Cu2O (Pn-3m) (+2.4% biaxial strain in the (001) plane) was studied in MS2, where its volume per atom equals 12.8 Å^3/atom. Measurements on unstrained Cu2O (Pn-3m) find a volume of 12.97 Å³/atom (diffraction).

Within PBEsol, Cd3Sb2 (cadmium antimonide) (Pn-3m, cubic) is found to have a volume per atom of 29.8 Å^3/atom.

Within optB86b-vdW, Mo3Zr3C2N4 (P3m1, trigonal) is found to have a volume per atom of 11.3 Å^3/atom.

ordered Zn2Ge0.5Si0.5O4 (I-4, tetragonal) was studied in PBE, where its volume per atom equals 12.2 Å^3/atom.

Within SevenNet-0 (machine-learned potential), ordered CuMnAs0.5Sb0.5 (P21/m, monoclinic) is found to have a volume per atom of 15.9 Å^3/atom.

Eu2Ag3Si5 (europium silver silicide) (Ibam, orthorhombic) was studied in PBE+U, where its volume per atom equals 20.1 Å^3/atom.

Within LDA, B2 AgMg (Pm-3m, cubic) is found to have a volume per atom of 17.3 Å^3/atom. In the lab, it shows a volume of 17.64 Å³/atom (diffraction).

tetragonal perovskite ZrSrO3 was studied in vdW-DF-C09, where its volume per atom equals 13.8 Å^3/atom. Experiment gives ZrSrO3 (Pnma) a volume of 13.79 Å³/atom (diffraction).